Mg2TaSb3O12 (Cmm2) by r2SCAN → hole effective mass m_h* harmonically averaged over directions 1.609 m₀, Voigt–Reuss–Hill shear modulus 104.8 GPa, VRH-averaged elastic modulus E 264.9 GPa, VRH Poisson's ratio 0.265, polycrystalline longitudinal sound velocity 7.134 km s⁻¹
Zn₂SSe (#156) by LDA → volume per atom 20.6 Å³/atom
In2Ga4AlP7 (Imm2) by GFN1-xTB (tight binding) → Debye temperature from elastic constants 349.9 K
Ca₇La (#187) by r2SCAN → theoretical energy gap 0.00 eV
InGa₂PAs₂ (#156) by PBEsol → volume per atom 23.6 Å³/atom
Heusler MnCo₂Ge by r2SCAN → DOS within ~0.2 eV of E_F 0.317 states/eV per atom, average Fermi velocity 5.422 10⁵ m/s, spin polarization near the Fermi level 80.11 %, maximum local spin moment 3.173 μB [observed: ordered moment = 3.25 μB (for Mn, XMCD)]
Ga5AlN6 (P31m) by r2SCAN → total (electronic + ionic) dielectric constant 9.6
RuNiGe₂ (#123), biaxial ε_∥ = +1.5%, (001) plane by PBE → a-axis length 3.099 angstrom, cell parameter along the c axis 5.714 angstrom, D_calc 9.232 g/cm^3, avg. NN distance r_NN 2.599 angstrom, minimum first-shell coordination distance d_min of Ge 2.583 angstrom, first-shell Ge bond distance (max.) 3.099 angstrom
willemite-II Si3N4 (I-43d) by vdW-DF-C09 → theoretical minimum direct band gap 4.053 eV [observed: Si3N4 (γ, spinel, Fd-3m): band gap = 5.05 eV (direct)]
Al₂NP (#187) by PBE+D3(BJ) → hole effective mass m_h* harmonically averaged over directions 1.197 m₀
NiAs-type chromium(II) selenide, shear strain of +3.6% between the [11̄00] and [0001] directions by PBE (remark: not the ground state) → net magnetization 1.90 μ_B/atom
MnCoAs (#129) by PET-OMat-S (machine-learned potential) → ΔH_f -0.24 eV atom⁻¹
In₄GaAlN₆ (#8), uniaxial strain ε = -2% along [001] by PBEsol → first-shell N bond distance (max.) 2.166 angstrom, avg. transverse strain ε_T 0.676 %
Cu (Fm-3m), +1% biaxial strain in the (001) plane by GFN1-xTB (tight binding) → strain energy 0.494 meV atom⁻¹, mean in-plane stress (negative in compression) 0.564 GPa
TiNbGe₂Si₂ (#5), uniaxial strain ε = +1% along [100] by PBE → DOS within ~0.2 eV of E_F 0.277 states/eV per atom
Na₄CuPdF₈ (#2), biaxial ε_∥ = -0.8%, (100) plane by PBEsol → volume per atom 12.7 Å³/atom
Ni₃Ag₃Sn₂ (#160) by MACE-MPA-0 (machine-learned potential) (remark: without LO-TO splitting) → highest Γ-point phonon frequency 177 cm⁻¹
Ca₂TiMoO₆ (#87), same cell size and shape as Sr₂TiMoO₆ by PBE → avg. NN distance r_NN 2.111 angstrom, mean distance between the calcium site and the 12 closest atoms 2.818 angstrom
samarium (Sm) (#194) by PBE → net magnetization 6.65 μ_B/atom
Ag₂InScO₄ (#164) by PBEsol → c33 337.8 GPa, c44 12.10 GPa
CoPtCu₆ (#187) by PBEsol → DOS within ~0.2 eV of E_F 0.843 states/eV per atom, spin polarization near the Fermi level -61.20 %, maximum local spin moment 1.466 μB
Ga2Al2AsP3 (Fmm2) by PBE → ΔH_f -0.49 eV atom⁻¹
MoVS₃Se (#156), uniaxial strain ε = +0.75% along [11̄00] by PBE+D3(BJ) → DOS within ~0.2 eV of E_F 0.235 states/eV per atom, spin polarization near the Fermi level -32.88 %, maximum local spin moment 0.733 μB, strain energy 0.487 meV atom⁻¹, uniaxial normal stress (compression negative) 1.321 GPa
Hf3SnO8 (P-4m2) by PBEsol → lowest zone-centre optic mode frequency (negative when imaginary) -51.14 cm⁻¹, average ε_∞ 5.169
RhAl₃ (#221), uniaxial strain ε = +2% along [111] by rev-vdW-DF2 → volume per atom 14.6 Å³/atom
Cs₃K₃O₂Br₂ (#69) by SevenNet-0+D3(BJ) (machine-learned potential) → ΔH_f -1.48 eV atom⁻¹
Cd₃ZnSe₄ (#8) by PET-MAD-S 1.6 (machine-learned potential) → bulk modulus K 50 GPa
TaSi₅C₆ (#156), biaxial ε_∥ = +2%, (0001) plane by RPBE → DOS within ~0.4 eV of E_F 0.167 states/eV per atom
CuPdNiGa (#216) by SevenNet-l3i5 (machine-learned potential) → volume per atom 13.1 Å³/atom
Ag₉InSnBi (#38), uniaxial strain ε = -0.75% along [100] by MACE-MPA-0 (machine-learned potential) → strain energy 0.097 meV atom⁻¹, uniaxial normal stress (compression negative) -0.201 GPa
tin nitride (Sn₃N₄) (#159) by PET-MAD-S 1.6 (machine-learned potential) (remark: without LO-TO splitting) → highest Γ-point phonon frequency 751 cm⁻¹
Ba₃C (#193) by r2SCAN → DOS within ~0.2 eV of E_F 0.817 states/eV per atom